Computed values

DFT-PBE run on β-Si₃N₄ in P6₃/m, no. 176, +0.5% [0001] uniaxial strain finished: static dielectric constant κ = 8.2; vs experimental value: unstrained Si3N4 (β, P63/m): static permittivity = 7.9 (ceramic, 298 K)
PBE+D3(BJ) run on trigonal Se, +3% axial strain along [112̄0] at fixed cross-section (remark: doubtful) finished: static dielectric constant κ = 22.5; vs experimental value: unstrained Se (hexagonal (grey, metallic), P3121): static permittivity = 8.5 (at 3.3 cm wavelength)
DFT-r2SCAN run on InGa₂P₃ (indium gallium phosphide) in I4̄m2, no. 119, -3.6% axial strain along [100] at fixed cross-section finished: static dielectric constant κ = 11.6
DFT-PBEsol run on ordered Mg₀.₅Zn₀.₅O in P3m1, no. 156, (112̄0) biaxial strain, ε = +2% finished: static dielectric constant κ = 7.9
DFT-PBE run on BAlP2 in R3m finished: static dielectric constant κ = 10.8
DFT-PBEsol run on Mg2LaTe3F in P-6m2 finished: static dielectric constant κ = 19.5
DFT-PBEsol run on Sc₂GaN₃ (scandium gallium nitride) in P3̄m1, no. 164, (0001) biaxial strain, ε = -0.5% finished: static dielectric constant κ = 44.5
DFT-PBEsol run on LiH (lithium hydride) in Fm3̄m, no. 225 finished: static dielectric constant κ = 14.2; vs experimental value: static permittivity = 12.9
DFT (LDA) run on alpha-quartz SiO₂ in P3₂21, no. 154 finished: static dielectric constant κ = 4.7; vs experimental value: static permittivity = 4.68 (quartz, single crystal)
DFT (LDA) run on ordered Sn₀.₅Si₀.₅O₂ in Cmmm, no. 65, in the unit cell of TiSiO₄ finished: static dielectric constant κ = 10.3
DFT-PBEsol run on Sr2CaGa3Sn3H3 in R3 (remark: doubtful) finished: static dielectric constant κ = 23.7
DFT-PBEsol run on zinc-blende BeSe finished: static dielectric constant κ = 7.7
DFT-PBE run on ordered Mg₀.₂₅Cd₀.₂₅Zn₀.₅O in Amm2, no. 38 (remark: doubtful) finished: static dielectric constant κ = 9.7
DFT-PBEsol run on PbFCl-type BaFBr, -2.4% [110] uniaxial strain finished: static dielectric constant κ = 8.9
DFT-PBEsol run on CuP2 in P21/c, +1.6% uniaxial strain along [010] (remark: doubtful) finished: static dielectric constant κ = 17.9
r2SCAN+D3(BJ)-ATM run on fluorite-type SrCl2 in Fm-3m, +2% biaxial strain in the (001) plane, other dimensions held finished: static dielectric constant κ = 7.9; vs experimental value: unstrained SrCl2 (Fm-3m): static permittivity = 9.19 (298 K)
DFT-PBEsol run on orthorhombic perovskite BaTiO₃, (001) biaxial strain, ε = -2.4% (remark: doubtful) finished: static dielectric constant κ = 53.5; vs experimental value: unstrained BaTiO3 (orthorhombic perovskite, Amm2): static permittivity = 800 (213 to 268 K, approximate, below 100 MHz)
DFT-PBE run on ordered Cs₀.₅Na₀.₅Cl in R3̄m, no. 166, (0001) biaxial strain, ε = +1.5% finished: static dielectric constant κ = 8.2
PBEsol+D3(BJ) run on Mg₂ZnO₃ (magnesium zinc oxide) in P3̄m1, no. 164, -1% [0001] uniaxial strain finished: static dielectric constant κ = 12.9
DFT-PBEsol run on ZrSi₇C₈ in Pm, no. 6 finished: static dielectric constant κ = 13.5
PBE+D3(BJ) run on HfAsI in P3m1, -1% biaxial strain in the (0001) plane finished: static dielectric constant κ = 20.8
DFT-PBE run on AlB₂N₃ in Imm2, no. 44, +2.25% shear deformation between [010] and [001] finished: static dielectric constant κ = 9.0
DFT-PBEsol run on ordered HfSn₀.₅Si₀.₅O₄ in I4̄m2, no. 119 finished: static dielectric constant κ = 38.2
DFT-PBEsol run on Zn₂LaSbO₆ in R3̄, no. 148 finished: static dielectric constant κ = 18.0